Computed values

- ordered Sr₀.₇₅Ca₀.₂₅ (P6₃/mmc): PET-OMAD-S (machine-learned potential) mixing energy relative to Sr and Ca in the P63/mmc structure 7.840 meV/atom
- TiOBr (Pmmn), ultrathin sheet, thickness of 2 layers: r²SCAN+D3(BJ) density of electronic states g(E) within roughly 0.2 eV on either side of the Fermi level 0.515 states/eV per atom
- YAlGe (Cmcm), (0 1 0)-oriented surface, 10.3 Å thick: PBEsol (remark: doubtful) density of electronic states g(E) within roughly 0.2 eV on either side of the Fermi level 0.390 states/eV per atom
- ordered InP₀.₅As₀.₅ (R3m): PBE heat of formation -0.24 eV/atom
- orthorhombic PtSi, (0 0 1)-oriented surface, 11.8 Å thick: MACE-MPA-0 (machine-learned potential) specific surface energy 1.39 J m⁻²
- KGaF4 (I-4m2), (100) surface, 14.9 Å film: HSE06 ionization energy 10.25 eV
- MoP (P3m1): r2SCAN cell length a 3.236 Å, c-axis lattice parameter 3.183 Å
- CSi₇ (Amm2), neutral silicon monovacancy (site 3 of 5), Si-rich environment, 32 atoms per supercell: PBEsol formation enthalpy 1.91 eV
- In₂GaPAs₂ (P3m1), lead-on-indium substitution (next to 3 As and 1 P), substituted fraction x = 1/8: LDA (remark: doubtful: it includes the strain energy of another functional's geometry) ΔE_sub 1.25 eV
- argutite (GeO₂), phosphorus-on-oxygen substitution, dopant: P, 6.25%: r²SCAN0 theoretical widest band gap in the vicinity of the Fermi level 2.919 eV, theoretical ε(lowest unoccupied) − ε(highest occupied) 2.919 eV, M_tot per cell 1 Bohr magnetons, largest atomic spin magnetic moment 0.452 Bohr magnetons; vs experimental value: undoped GeO2 (rutile, P42/mnm): optical gap = 5.35 eV (direct-allowed transition)
- red HgI₂, ultrathin sheet, thickness of 3 layers: r²SCAN+D4 electron affinity χ 4.56 eV
- KLaHf₂O₆ (Imm2), (1 0 0)-oriented surface, 8.8 Å thick: HSEsol (remark: doubtful: the cells may differ in a second way, such as a distortion that only some of them made, so their differences needn't come from the stated change) ionization energy 7.16 eV
- orthorhombic NaO4Cl (Cmcm), (001) surface, 10.7 Å film: PBEsol ionization energy 7.60 eV
- MoCo₂B₄ (Immm): r2SCAN cell length a 3.013 Å, lattice constant b 3.045 Å, c-axis lattice parameter 12.37 Å, crystal density 7.526 g/cc, average nearest-neighbor distance 1.926 Å, min. internuclear distance 1.784 Å; vs experimental value: a = 3.013, b = 3.072, c = 12.524 Å (single crystal, 293 K, single-crystal X-ray diffraction, on the paper's own axes)
- Al₂S₃ (Cc), neutral aluminum monovacancy (site 2 of 2), supercell size: 30 atoms: PBEsol M_tot per cell 0.978 Bohr magnetons, largest atomic spin magnetic moment 0.361 Bohr magnetons
- Sr₂GaSbO₆ (P4/mbm): HSE06@PBE theoretical widest band gap in the vicinity of the Fermi level 2.381 eV, theoretical ε(lowest unoccupied) − ε(highest occupied) 2.381 eV; vs experimental value: Sr2GaSbO6 (B-site ordered tetragonal double perovskite, I4/m): band gap = 3.83 eV (powder, 300 K, diffuse reflectance)